DFT results

DFT (LDA) run on Ba2CaS3 (space group Immm), (010) surface, 12.3 Å film finished: electron affinity = 1.95 eV
rev-vdW-DF2 run on monoclinic HfNbTaTe6 (space group No. 8) finished: formation energy = -0.51 eV/atom
DFT (r2SCAN) run on tetragonal BaMg6Sn2 (space group No. 123), Al_Mg defect (14-fold site), 1-in-24 replacement (remark: doubtful) finished: substitution energy = 0.33 eV
DFT-PBEsol run on FeCoNi4 (space group Pm) finished: net magnetic moment = 1.14 μB/atom
r2SCAN+D3(BJ)-ATM run on orthorhombic Bi2O5Si (space group No. 36), Sb_Si defect, 1-in-4 replacement finished: net spin moment of the cell = 1 μB, largest spin moment on one atom = 0.187 μB
rSCAN run on zircon O4ScV finished: volume = 11.7 Å³/atom; vs experiment: volume 11.79 Å³/atom (296 K, diffraction)
PBEsol+DMFT run on orthorhombic AsFeO4 (space group No. 31), (1 0 0) surface plane, film thickness 5.8 Å (remark: not the ground state) finished: calculated band gap = 3.90 eV
rVV10 run on SiSe2 (space group P21/c) finished: lattice constant a = 6.277 Å, lattice constant b = 17.15 Å, lattice constant c = 6.232 Å, β of the conventional cell = 100.9 °
GW (G0W0@r2SCAN) run on orthorhombic Ag2BiO3 (space group No. 34) finished: calculated gap between filled and empty levels = 1.528 eV
SevenNet-l3i5 (machine-learned potential) run on trigonal Ba3NaO9Ta2 (space group No. 164), F_O defect (next to 2 Ta), 1-in-18 replacement finished: substitution energy = -3.28 eV
HISS run on NaPt3O4 (space group Pm-3n), P substituting for O, 1 in 16 finished: density of states within about 0.4 eV of the Fermi level = 0.140 states/eV per atom
hybrid DFT (HSE06) run on orthorhombic BaBi2O6 (space group No. 70) finished: calculated widest gap near the Fermi level = 2.492 eV, calculated gap between filled and empty levels = 2.492 eV; vs experiment: BaBi2O6 (PbSb2O6 type, P-31m): band gap 1.93 eV
DFT-PBEsol run on InAl2NP2 (space group Imm2) finished: lowest optical phonon at the zone centre (negative if imaginary) = 121.9 cm⁻¹
DFT (r2SCAN) run on rhombohedral BaPt3 (space group No. 166), (11-20) surface plane, film thickness 9.1 Å finished: work function = 3.78 eV
DFT (r2SCAN) run on trigonal Ni7Ti5 (space group No. 164), (10-10) surface plane, film thickness 8.2 Å finished: mean distance to the nearest neighbour = 2.414 Å, distance between the film's outermost nuclei = 7.053 Å, shortest distance between two atoms = 2.237 Å
HISS run on hexagonal BiFS (space group No. 186), (11-20) surface plane, film thickness 8.1 Å (remark: doubtful: it includes the strain energy of another functional's geometry) finished: surface energy = 0.35 J/m2
DFT (r2SCAN) run on MgYAu4Zn2 (space group R-3m), Lu substituting for Y, 1 in 4 finished: density of states within about 0.4 eV of the Fermi level = 0.345 states/eV per atom
SCAN run on hexagonal Cr6Ge5NbSn (space group No. 187) (remark: doubtful: it includes the strain energy of another functional's geometry) finished: formation energy = -0.02 eV/atom
HSE12s run on trigonal Hf6IrSb2 (space group No. 157), In_Sb defect, 1-in-6 replacement finished: density of states within about 0.4 eV of the Fermi level = 0.540 states/eV per atom
hybrid DFT (HSE06) run on tetragonal Fe4Sn6Y (space group No. 121), (0 0 1) surface plane, film thickness 9.4 Å finished: work function = 4.61 eV
hybrid DFT (HSE06) run on orthorhombic Ag3AuLa3 (space group No. 44), (1 0 0) surface plane, film thickness 5.6 Å finished: work function = 3.22 eV
DFT (r2SCAN) run on AsLaPt, thin (110)-oriented layer, ~7 Å thick, indexed on the ordered crystal's axes, outermost La replaced by Y (remark: doubtful: the gap is so narrow that the bands may be crossed or inverted) finished: calculated smallest direct gap = 0.169 eV
r2SCAN+rVV10 run on ilmenite LiNbO3, Ni_Li defect, 1-in-8 replacement finished: net spin moment of the cell = 1 μB, largest spin moment on one atom = 1.405 μB
revM06 run on chalcopyrite CuAlS2 (space group I-42d) finished: calculated widest gap near the Fermi level = 4.859 eV, calculated gap between filled and empty levels = 4.859 eV; vs experiment: band gap 3.49 eV (chalcopyrite)